1. ScZn2 (space group P6/mmm), at 3 GPa: vdW-DF-cx density of electronic states g(E) within roughly 0.2 eV on either side of the Fermi level 0.682 states/eV per atom, average electron speed at the Fermi level 4.779 10⁵ m/s
2. Zr2Au2In (space group P4/mbm): MACE-MPA-0 (machine-learned potential) average volume per atom 21.1 A^3/atom
3. NaCrO2 (space group C2/m): MACE-MPA-0 (machine-learned potential) average volume per atom 10.9 A^3/atom
4. ZnCdIn4Se8 (space group C2), +1% uniaxial strain parallel to [001]: LDA m_e* 0.10 m_0
5. PbGeP2 (space group P3m1), (0001) biaxial strain, ε = -3.6%: r2SCAN+D3(BJ) unit-cell edge length a 3.664 Å, unit cell dimension c 8.775 Å, density 5.564 g/cc, ⟨d_NN⟩ 2.378 Å, minimum distance from P to its nearest neighbors 2.281 Å, longest P bond length in the first coordination shell 2.351 Å
6. K2TaNbO6 (space group P4mm), (001) biaxial strain, ε = -1%: GGA-PBE average volume per atom 13.2 A^3/atom
7. Sn2GeSi7 (space group Imm2): GFN1-xTB (tight binding) G_VRH 33.97 GPa, Hill Young's modulus E_H 88.96 GPa, ν_H 0.309, Vickers hardness (empirical model) 5.129 GPa, polycrystalline longitudinal sound velocity 5.921 km s⁻¹, polycrystalline transverse sound velocity 3.110 km s⁻¹
8. GeSb (space group Fm-3m): RPBE+SOC average electron speed at the Fermi level 13.65 10⁵ m/s
9. Mo2SSe2Te (space group P3m1): PBE+D3(BJ) average volume per atom 20.1 A^3/atom
10. CdTe, (110) biaxial strain, ε = -1%: B3LYP calculated band gap 1.90 eV [experiment: unstrained CdTe (F-43m): band gap = 1.5 eV (bulk)]
11. Fe4RhCo3 (space group P4/mmm), at a pressure of 3 GPa: GGA-PBEsol unit-cell edge length a 3.996 Å, unit cell dimension c 5.705 Å, density 9.172 g/cc, ⟨d_NN⟩ 2.438 Å, minimum distance from Fe to its nearest neighbors 2.420 Å, longest Fe bond length in the first coordination shell 2.973 Å
12. NbS2, sheet, +2% biaxial strain in its plane: GFN1-xTB (tight binding) density of states at the Fermi energy 2.061 states/eV per atom, strain-induced change in total energy 6.851 meV per atom, mean normal membrane stress (tension positive) 1.581 N/m
13. Hf2Zr2S3Se5 (space group P3m1): r²SCAN calculated band gap 0.45 eV
14. Ga3AlN4 (space group R3m): GGA-PBEsol reciprocal of the direction-averaged inverse hole effective mass 0.457 m_0
15. PbBi2RuO6 (space group Pmm2): r²SCAN average volume per atom 16.4 A^3/atom
16. VMnN (space group I-4m2): GGA-PBE (remark: doubtful) calculated band gap 0.00 eV
17. Ga4AsPSb2 (space group Pm): PET-MAD-S 1.6 (machine-learned potential) formation energy per atom -0.32 eV per atom
18. Li2CrO4 (space group Cmcm): GGA-PBEsol average volume per atom 10.6 A^3/atom [experiment: Li2CrO4 (R-3): volume = 12.68 Å³/atom (diffraction)]
19. Li3SbO4 (space group Pmn2_1): r²SCAN reciprocal of the direction-averaged inverse hole effective mass 1.273 m_0
20. hexagonal close-packed Al, (0001) biaxial strain, ε = -2.4%: GGA-PBEsol (remark: doubtful) strain-induced change in total energy 11.05 meV per atom
21. YSc2GaN4 (space group I-4m2): PET-OMat-S (machine-learned potential) (remark: without LO-TO splitting) highest phonon wavenumber at q = 0 (without LO–TO splitting) 577 1/cm
22. In2Ge2O7 (space group Fd-3m): r²SCAN calculated smallest direct gap 2.086 eV [experiment: In2Ge2O7 (C2/m): band gap = 4.43 eV]
23. CuNiCl4 (space group Cmmm): GGA-PBE density of electronic states g(E) within roughly 0.2 eV on either side of the Fermi level 0.564 states/eV per atom, spin polarisation near the Fermi level 76.26 %, highest spin moment of any atom 1.192 μB
24. MoReS4 (space group P-6m2): rev-vdW-DF2 average volume per atom 17.6 A^3/atom